DFT results

Crystal, Symmetry, Case, Method, Remark, Theoretical E_g [eV], experimental value
tetragonal Sr2Fe2OSe2F2(100) surface, "I4/mmm, tetragonal", 6.0 Å thick film, HSEsol, doubtful: the result may owe much to the strain of another method's geometry, 0.0, -
trigonal Ti2Ni3Si4(11-20) surface, "P-3m1, trigonal", 3.8 Å thick film, HSE12s, -, 0.0, -
Ti2Mo5, R-3m, "(0001) surface, 6.4 Å film", rMS-RPBEl, -, 0.0, -
wurtzite-stannite MgCu2SiS4, -, -, HSE06, -, 3.1, "band gap 3.2 eV (powder, UV/Vis/NIR diffuse reflectance)"
hexagonal Ag3Cu, "P-6m2, hexagonal", -, HSEsol, -, 0.0, -
Ba4AlInSn2As2, Pm, -, optB88-vdW, -, 0.0, -
tetragonal La3ScZn4, "P4/mmm, tetragonal", -, HSE06, -, 0.0, -
monoclinic Pb8Cd2TeS3Se6, "Pm, monoclinic", -, HSE06, -, 0.8, -
monoclinic Ru2CoNiGe4(010) surface, "Cm, monoclinic", 5.6 Å thick film, HSE06, -, 0.0, -
orthorhombic WCoPt, "Imm2, orthorhombic", -, PBEsol, -, 0.0, -
tetragonal Nb4N5(100) surface, "I4/m, tetragonal", 3.4 Å thick film, HISS+SOC, -, 0.0, -
tetragonal Y5Bi4Te(110) surface, "I4/m, tetragonal", 13.9 Å thick film, r2SCAN, -, 0.0, -
orthorhombic LaInOSe2(110) surface, "Aem2, orthorhombic", 7.9 Å thick film, PBEsol, -, 1.4, -
iron metagermanate clinopyroxene(110) surface, "C2/c, monoclinic", 13.0 Å thick film, HSE06, doubtful, 1.5, -
tetragonal CaScTaIr2(100) surface, "I-4m2, tetragonal", 4.3 Å thick film, HSE12s, -, 0.0, -
tetragonal BaMnPF(100) surface, "P4/nmm, tetragonal", 3.9 Å thick film, LDA, -, 0.0, -